First-principles data

Compound; Space group; Functional; Remark; Energy of formation [eV/atom]; experiment
In2GaAlO6; Cm; SevenNet-0 (machine-learned potential); -; -1.92; -
Ag-Ga-Al compound AgGaAl; R-3m; GGA-PBEsol; -; -0.02; -
ordered Ta0.5Nb0.5C; P4/mmm; GGA-PBEsol; -; -0.66; -
CoZnTe2; P-4m2; WC; doubtful: it includes the strain energy of another functional's geometry; 0.12; -
LuTiSeO6; P312; GGA-PBE; -; -2.21; -
ordered Hf0.5Ti0.5O2; R-3m; GGA-PBEsol; -; -3.16; HfTiO4 (orthorhombic alpha-PbO2 type, disordered, Pbcn): formation enthalpy = -2034 kJ/mol (powder, 298 K, oxide-melt solution calorimetry with tabulated oxide enthalpies)
Au2AgSn2; P3m1; RPBE; -; -0.08; -
magnesium bismuth oxide Mg4Bi2O9; P-3c1; r²SCAN; doubtful: it includes the strain energy of another functional's geometry; -2.03; -